PET-OMAD-S (machine-learned potential) predicts that Ti₃W₅ (space group I-4m2) has a lowest Γ-point phonon frequency excluding acoustic modes (imaginary reported as negative) of 118.9 cm⁻¹. PBEsol gives RbF₂ (space group I4/mmm) (+3% axial strain along [100] at fixed cross-section) (remark: without LO-TO splitting) a highest phonon wavenumber at q = 0 (without LO–TO splitting) of 423 cm⁻¹. PBEsol predicts that Ga₂AlN₃ (space group I-4m2) (-1.5% (110) biaxial strain) (remark: without LO-TO splitting) has a highest phonon wavenumber at q = 0 (without LO–TO splitting) of 742 cm⁻¹. MACE-MPA-0 (machine-learned potential) gives CaGa₂As₂O₇ (space group R32) (remark: without LO-TO splitting) a highest phonon wavenumber at q = 0 (without LO–TO splitting) of 879 cm⁻¹. PBEsol gives TaZrVN₃ (space group P-6) a volume per atom of 10.8 Å³/atom. PBEsol gives SrInFeF₆ (space group P3m1) (using the BaInFeF₆ cell parameters) a maximum spin magnetic moment on a single atom of 3.986 μB. HISS gives Cd₃ZnSe₄ (space group I-42m) a calculated band gap E_g of 2.07 eV. LDA predicts that Hg₄SSeTe₂ (space group R-3m) (under an applied pressure of 1.5 GPa) has an electronic density of states near the Fermi level (within about 0.2 eV) of 0.500 states/eV per atom. PBEsol predicts that Ba₂HfTiRh₂Sb₄ (space group C222) has an electronic density of states near the Fermi level (within about 0.2 eV) of 0.490 states/eV per atom, a modulus of rigidity (Hill average) of 10.23 GPa, a Young's modulus E in the Hill approximation of 29.11 GPa, a polycrystalline Poisson's ratio ν (Hill average) of 0.423, an isotropic aggregate V_P of 3.144 km s⁻¹ and a polycrystalline shear wave velocity of 1.149 km s⁻¹. r²SCAN gives Y3Sc3AuSi2 (space group P-62m) a heat of formation of -0.69 eV per atom. PBEsol predicts that SrIrF₆ (space group R-3) (remark: doubtful) has a crystal density of 4.515 g/cm^3, an a-axis length of 5.781 Å, a c-axis lattice parameter of 15.01 Å and an average Sr-site bond length (6 nearest neighbors) of 2.400 Å. r²SCAN predicts that Ga₇As₆Sb (space group R3m) has a volume per atom of 23.6 Å³/atom. LDA predicts that Ca₂PdO₄ (space group Cmmm) has a θ_D from the mean sound velocity of 509.1 K. HSE06 gives CaCo₂BP (space group I4mm) a lowest Γ-point phonon frequency excluding acoustic modes (imaginary reported as negative) of 176.9 cm⁻¹. MACE-MPA-0 (machine-learned potential) predicts that L12 ZnPt₃ (space group Pm-3m) has a volume per atom of 15.1 Å³/atom. Measurements on it find a volume of 14.75 Å³/atom (diffraction). PBEsol gives VCuAs (space group P4/nmm) a volume per atom of 13.9 Å³/atom.